DFT results

When barium nickelate (BaNiO3) (R-3m, rhombohedral) is calculated with r2SCAN+U, the bulk modulus is 107 GPa.
When VSbO5 (Cc) is calculated with r2SCAN+U, the bulk modulus is 144 GPa.
We ran r2SCAN+rVV10 on SnGeTeS (R3m, rhombohedral) and found that its bulk modulus is 37 GPa.
When CuScGaO4 (copper scandium gallium oxide) (P2/m, monoclinic) is calculated with r²SCAN, the bulk modulus is 183 GPa.
We ran r²SCAN on neodymium oxytungstate (Nd2WO6) (I4_1/acd, tetragonal) and found that its bulk modulus is 114 GPa.
We ran r2SCAN+U on CuTa16Mo7O48 (copper tantalum molybdenum oxide) (P1, triclinic) and found that its bulk modulus is 123 GPa.
When the Ba-Ir compound BaIr2 (P4_132, cubic) is calculated with r²SCAN, the bulk modulus is 105 GPa.
When MoO2 (Pnma) is calculated with r²SCAN, the bulk modulus is 216 GPa.
We ran r²SCAN on Zn2GaPN4 (I-4, tetragonal) and found that its bulk modulus is 200 GPa.
We ran r2SCAN+rVV10 on inverse perovskite Ba3PbO and found that its bulk modulus is 41 GPa.
When Zn5InTe6 (zinc indium telluride) (R3m, rhombohedral) is calculated with r²SCAN, the bulk modulus is 45 GPa.
When BiCu15MgZn8Ge7S32 (P-4, tetragonal) is calculated with r²SCAN, the bulk modulus is 79 GPa.
When Mg6Sb2Te3 (I-4m2) is calculated with r2SCAN+rVV10, the bulk modulus is 39 GPa.
When niobium disilicide (NbSi2) (Ccce, orthorhombic) is calculated with GGA-PBEsol, the bulk modulus is 187 GPa. Experiment gives NbSi2 (P6222) a bulk modulus of 191.5 GPa (single crystal, resonant ultrasound spectroscopy).
We ran r2SCAN+rVV10 on Sr2PBr (R-3m, rhombohedral) and found that its bulk modulus is 35 GPa.
We ran r²SCAN on Mg24HgZn7O32 (magnesium mercury zinc oxide) (P-42m, tetragonal) and found that its bulk modulus is 170 GPa.
When BiAl(BO3)2 (R-3c, rhombohedral) is calculated with r²SCAN, the bulk modulus is 171 GPa.
When bismuth(III) telluride (Bi2Te3) (Fddd, orthorhombic) is calculated with r2SCAN+rVV10, the bulk modulus is 26 GPa. In experiments on Bi2Te3 (alpha, rhombohedral tetradymite, R-3m), the bulk modulus is 32.5 GPa.
We ran LDA on Ce4NiSb4 (cerium nickel antimonide) (I-42m, tetragonal) and found that its bulk modulus is 71 GPa.
We ran r²SCAN on RbTlCa2Re2O10 (P4/nmm, tetragonal) and found that its bulk modulus is 35 GPa.
We ran r²SCAN on ReCoB (rhenium cobalt boride) (Pnma, orthorhombic) and found that its bulk modulus is 374 GPa.
We ran r²SCAN on the Ti-Pd-Hg compound Ti2PdHg (P4/nmm, tetragonal) and found that its bulk modulus is 117 GPa.
When Ta3RhGe2C (Fd-3m, cubic) is calculated with r²SCAN, the bulk modulus is 235 GPa.
When GaAlTe2 (gallium aluminum telluride) (Cmc2_1, orthorhombic) is calculated with r2SCAN+rVV10, the bulk modulus is 23 GPa.
We ran r²SCAN on the Co-Ir-Pd compound Co3IrPd2 (Amm2, orthorhombic) and found that its bulk modulus is 214 GPa.
When PbSn3O8 (C2/c) is calculated with r2SCAN+rVV10, the bulk modulus is 183 GPa.
When LiCuSiS3 (Cc, monoclinic) is calculated with r2SCAN+rVV10, the bulk modulus is 62 GPa.
We ran GGA-PBEsol on Ta2Os5GeB2 (P4/mbm, tetragonal) and found that its bulk modulus is 335 GPa.
When Sr12GdBi10Cu12ScS36 (Pm, monoclinic) is calculated with r²SCAN, the bulk modulus is 52 GPa.
When CaMn(PO4)2 (C2/m, monoclinic) is calculated with r2SCAN+U, the bulk modulus is 88 GPa.
When CuMg4O5 (copper magnesium oxide) (C2/m, monoclinic) is calculated with r2SCAN+U, the bulk modulus is 168 GPa.
We ran r²SCAN on CuAl3PN5 (P-42_1m, tetragonal) and found that its bulk modulus is 218 GPa.